DFT results

## InScSe$_3$ [Cmc2$_1$]
phonons at Γ and the response to a field (r2SCAN+rVV10) results
static dielectric constant used in AMSET: 13.1
effective polar optical phonon energy: 30 meV

## VNb$_8$ [I4/mmm], (109) facet
DFT (r2SCAN) results
E$_{vac}$ − E$_F$: 4.5 eV

## Sc$_4$BiTe$_3$ [R-3m]
DFT (r2SCAN) results
atomic volume: 26 Å^3/atom

## Ga$_2$InY$_2$ [P4/mbm], (310) facet
DFT (r2SCAN) results
E$_{vac}$ − E$_F$: 3.8 eV

## CaI2 [P-3m1]
phonons at Γ and the response to a field (r2SCAN+rVV10) results
static dielectric constant used in AMSET: 5.6
effective polar optical phonon energy: 27 meV

## Heusler Pd$_2$MgSb
linear response in r2SCAN results
λ: 0.80
experiment: electron–phonon coupling constant 0.56 (full Heusler (MnCu2Al type), ceramic, by McMillan's formula, heat capacity with inverted McMillan formula)

## In$_4$Mg$_7$Pr$_3$ [C2/m], (20-1) facet
r2SCAN+rVV10 results
γ$_{surf}$: 1.1 J m⁻²

## Ir$_2$LaAs$_2$ [P4/nmm]
rev-vdW-DF2 results
mass per unit volume: 11.95 g/cm^3
energy above the lowest-energy combination of other phases: -8 meV per atom
DOS at E$_F$: 0.58 per eV per atom